First-principles data

Task: estimate the HSE06@PBE result for calcium bromide (#225).
Answer: theoretical lowest direct band-gap energy E_dir 5.191 eV

Task: estimate the HSE06@PBE result for cubic sodium selenoantimonate (#217) (+1% biaxial strain parallel to (001)).
Answer: theoretical lowest direct band-gap energy E_dir 1.996 eV

Task: estimate the HSE06@PBE result for antifluorite sodium selenide (#225) (under an applied pressure of 1 GPa).
Answer: theoretical lowest direct band-gap energy E_dir 3.078 eV

Q: What does PBE+D3(BJ) give for antifluorite rubidium sulfide (#225) (+0.8% biaxial strain parallel to (001))?
A: The theoretical lowest direct band-gap energy E_dir is 2.421 eV.

Q: What does GW (G0W0 from PBE) give for phase III potassium nitrate?
A: The theoretical lowest direct band-gap energy E_dir is 7.161 eV.

Q: What does PBE0 give for indium nitride?
A: The theoretical lowest direct band-gap energy E_dir is 1.421 eV.
In experiments on it, the band gap is 0.7 eV (wurtzite, 298 K, approximate).

Task: estimate the HSE06@PBE result for cadmium metaarsenate (#162) (+1.5% uniaxial strain parallel to [0001]).
Answer: theoretical lowest direct band-gap energy E_dir 4.275 eV

Task: estimate the DFT (r2SCAN) result for vacancy-ordered double perovskite rubidium hexachloroplatinate.
Answer: theoretical lowest direct band-gap energy E_dir 2.112 eV

Q: What does DFT (PBEsol) give for chalcopyrite copper aluminum disulfide (in the CuGaS2 lattice)?
A: The theoretical lowest direct band-gap energy E_dir is 1.696 eV.
Experiment gives unstrained CuAlS2 (chalcopyrite, I-42d) a band gap of 3.46 eV.

Task: estimate the DFT (PBE) result for Al2BSb3 (#119) (remark: doubtful: the gap is so narrow that the bands may be crossed or inverted).
Answer: theoretical lowest direct band-gap energy E_dir 0.142 eV

Q: What does hybrid DFT (HSE06) give for zinc-blende InAs (F-43m) (at 1.5 GPa)?
A: The theoretical lowest direct band-gap energy E_dir is 0.370 eV.
Experimentally, InAs (F-43m) at ambient pressure has a band gap of 0.35 eV (298 K).

Q: What does PBE0@PBE give for HfPtSi (#216)?
A: The theoretical lowest direct band-gap energy E_dir is 3.422 eV.

Q: What does mBJ give for 3C-silicon carbide (+1% uniaxial strain parallel to [001])?
A: The theoretical lowest direct band-gap energy E_dir is 5.507 eV.
As measured, unstrained SiC (3C, F-43m) has a smallest direct gap of 6.0 eV (298 K).

Q: What does GW (G0W0 from PBEsol) give for ScYGaN3 (P3m1)?
A: The theoretical lowest direct band-gap energy E_dir is 2.638 eV.

Q: What does AM05 give for hexagonal diamond silicon (+1% uniaxial strain parallel to [11-20])?
A: The theoretical lowest direct band-gap energy E_dir is 0.878 eV.
Measurements on unstrained Si (phase not stated) find a smallest direct gap of 3.4 eV (4.2 K, at the Γ point).

Task: estimate the PBEsol+D3(BJ) result for zinc silicon nitride (#160) (+4.5% biaxial strain parallel to (11-20)).
Answer: theoretical lowest direct band-gap energy E_dir 0.198 eV

Q: What does GW (G0W0 from LDA) give for fluorite-type strontium chloride (under an applied pressure of 4.5 GPa) (remark: doubtful: the step to a band edge, which was taken from another method's bands, may not hold here)?
A: The theoretical lowest direct band-gap energy E_dir is 7.987 eV.
When SrCl2 (Fm-3m) at ambient pressure is measured, the band gap is 7.5 eV.

Q: What does hybrid DFT (HSE06) give for antifluorite magnesium silicide (-2.4% equibiaxial strain in (001), other strain components zero)?
A: The theoretical lowest direct band-gap energy E_dir is 2.766 eV.
In the lab, unstrained Mg2Si (Fm-3m) shows a smallest direct gap of 2.17 eV.

Task: estimate the GLLB-SC result for Ba2CuO2Cl (R-3m) (+1.5% uniaxial strain along [0001], other dimensions held).
Answer: theoretical lowest direct band-gap energy E_dir 5.043 eV

Task: estimate the GLLB-SC result for dolomite-type CdMgC2O6 (#148).
Answer: theoretical lowest direct band-gap energy E_dir 7.250 eV

Task: estimate the HSE06@PBE result for gallium nitride (-2% biaxial strain parallel to (0001)).
Answer: theoretical lowest direct band-gap energy E_dir 3.304 eV
When unstrained GaN (2H, P63mc) is measured, the band gap is 3.39 eV (direct).

Q: What does hybrid DFT (HSE06) give for aluminum arsenide (-0.75% biaxial strain parallel to (001))?
A: The theoretical lowest direct band-gap energy E_dir is 2.950 eV.
As measured, unstrained AlAs (zincblende, F-43m) has a smallest direct gap of 3.14 eV (300 K, transmission).

Task: estimate the PBE0 result for 2H-copper aluminum oxide (#194).
Answer: theoretical lowest direct band-gap energy E_dir 4.653 eV

Task: estimate the WC result for zinc-blende boron phosphide (-1.5% biaxial strain parallel to (111)).
Answer: theoretical lowest direct band-gap energy E_dir 3.166 eV
Experiment gives BP (F-43m) a smallest direct gap of 4.25 eV (film, photo- and electroreflectance).